First-principles data

## dwornikite (NiSO4·H2O)
PBE+U results
lattice constant a: 6.789 Å
lattice constant b: 7.889 Å
lattice constant c: 7.563 Å
cell angle β: 115.98 degrees
experiment: a = 6.829, b = 7.605, c = 7.463 Å (monoclinic kieserite type (alpha), single crystal, 293 K, C2/c setting, single-crystal XRD, on the paper's own axes)

## alpha-VNaO3
HSE06+D3 results
volume: 13.3 Å³ per atom
experiment: VNaO3 (Cc): volume = 13.74 Å³/atom (diffraction)

## orthorhombic ScGdO3
vdW-DF-cx results
lattice constant a: 5.735 Å
lattice constant b: 7.907 Å
lattice constant c: 5.459 Å
experiment: a = 5.742, b = 7.926, c = 5.482 Å (diffraction, on the paper's own axes)

## α-MnAs (space group P63/mmc)
vdW-DF2 results
energy of formation: -0.14 eV per atom
experiment: formation enthalpy = -56.9 kJ/mol, or -0.295 eV per atom

## K3B6O10Br (space group R3m)
HSEsol results
theoretical band gap: 6.61 eV

## zincblende MnS
PBE+D3 results
remark: D3 may have made this false
spin moment of Mn: 3.69 μB
experiment: ordered moment = 5 μB (β, for Mn, 4.7 K)

## EuZnGeS4 (space group Fddd)
r²SCAN results
lattice constant a: 12.191 Å
lattice constant b: 20.428 Å
lattice constant c: 20.531 Å
experiment: a = 12.234, b = 20.398, c = 20.682 Å (296 K, diffraction, on the paper's own axes)

## half-Heusler SnNiTi
vdW-DF-cx results
theoretical least direct gap: 1.20 eV

## B2 AgMg (space group Pm-3m)
r2SCANh results
isotropic shear modulus: 29.1 GPa
isotropic Young's modulus: 76.6 GPa
isotropic Poisson's ratio: 0.318
elastic constant C11: 85.6 GPa
elastic constant C12: 62.7 GPa
elastic constant C13: 62.7 GPa
experiment: C11 = 87.2 GPa (beta', single crystal, 77 K), C12 = 56.4 GPa (at 300 K, by ultrasonic pulse-echo, on a single crystal)

## monoclinic Pb2RbCl5 (space group P2_1/c)
r²SCAN results
energy of formation: -1.63 eV per atom

## CsCl-type CsI
GGA-PBE results
volume: 50.8 Å³ per atom
experiment: volume = 47.62 Å³/atom (diffraction)

## tetragonal UAs2 (space group P4/nmm)
BEEF-vdW results
volume: 22.1 Å³ per atom
experiment: volume = 21.15 Å³/atom (diffraction)

## rock-salt YS (space group Fm-3m)
revPBE results
lattice constant a: 5.562 Å
experiment: a = 5.496 Å (cubic)

## delafossite PdCoO2 (space group R-3m)
GGA-PBE results
bulk modulus: 202 GPa
experiment: bulk modulus = 224 GPa (3-layer polytype, powder, high-pressure XRD to 10 GPa)

## monoclinic Pb4B2O10S (space group P2_1/c)
r²SCAN results
volume: 14.7 Å³ per atom
experiment: volume = 14.55 Å³/atom (294 K, diffraction)

## khatyrkite (Al2Cu)
rVV10 results
elastic constant C33: 188 GPa
elastic constant C44: 22.6 GPa
elastic constant C66: 40.0 GPa

## body-centered orthorhombic BeH2
r2SCAN+D4 results
energy of formation: -0.11 eV per atom
experiment: BeH2 (phase not stated): formation enthalpy = -0.0656 eV/atom (298 K)

## siderite (FeCO3) (space group R-3c)
revTPSS results
elastic constant C33: 136 GPa
elastic constant C44: 42.1 GPa
elastic constant C66: 55.2 GPa
experiment: C33 = 125 GPa (by Brillouin spectroscopy), C44 = 41 GPa (by Brillouin spectroscopy), C66 = 59 GPa (give or take 3, by Brillouin spectroscopy)

## monoclinic Hg3Se2Br2 (space group C2/m), on the r2SCAN+rVV10 structure
an optimally tuned hybrid with spin-orbit coupling results
theoretical least direct gap: 3.15 eV
experiment: band gap = 2.22 eV (direct)

## orthorhombic AlO2H (space group Pmn2_1)
r2SCANh results
volume: 7.0 Å³ per atom
experiment: volume = 7.05 Å³/atom (diffraction)

## ThO2 (space group Fm-3m)
HSE06+D3 results
elastic constant C33: 395 GPa
elastic constant C44: 85.3 GPa
elastic constant C66: 85.3 GPa
experiment: C44 = 79 GPa (single crystal, ultrasonic pulse echo)

## B11 AuTi (space group P4/nmm)
PET-OMATPES (a learned potential that was trained on r2SCAN), at its own relaxed structure and not DFT's results
volume: 16.8 Å³ per atom
experiment: AuTi (Pm-3m): volume = 17.23 Å³/atom (diffraction)

## Pb2VO2(SeO3)2Cl (space group P21)
vdW-DF-cx results
energy of formation: -1.41 eV per atom

## monoclinic In4P6S18 (space group P2_1/c)
PBE0 results
theoretical band gap: 3.26 eV

## orthorhombic CaGeO3 perovskite
optB88-vdW results
energy of formation: -2.49 eV per atom
experiment: CaGeO3 (P-1): formation enthalpy = -1280 kJ/mol (298 K, thermochemical tables)

## cubic YbB6 (space group Pm-3m)
BLYP results
energy of formation: -0.44 eV per atom

## perite BiPbO2Cl
vdW-DF3-opt2 results
lattice constant a: 5.652 Å
lattice constant b: 12.365 Å
lattice constant c: 5.606 Å
experiment: a = 5.627, b = 12.425, c = 5.575 Å (diffraction, on the paper's own axes)

## monoclinic TiMgLa2O6 (space group P2_1/c)
revTPSS results
volume: 12.2 Å³ per atom
experiment: volume = 12.10 Å³/atom (diffraction)

## orthorhombic PdTi martensite
BLYP results
lattice constant a: 4.662 Å
lattice constant b: 2.834 Å
lattice constant c: 4.972 Å
experiment: a = 4.55 Å (powder, X-ray diffraction, on the paper's own axes)

## KAg11V4O16 (space group Pbca), on the r2SCAN structure
G₀W₀@r2SCAN results
theoretical least direct gap: 2.12 eV

## Rh (space group Fm-3m)
HSE06+D3 results
elastic constant C33: 527 GPa
elastic constant C44: 237 GPa
elastic constant C66: 237 GPa
experiment: C44 = 184 GPa (single crystal)

## half-Heusler NiHoSb
BEEF-vdW results
remark: 4f levels left out
theoretical least direct gap: 1.12 eV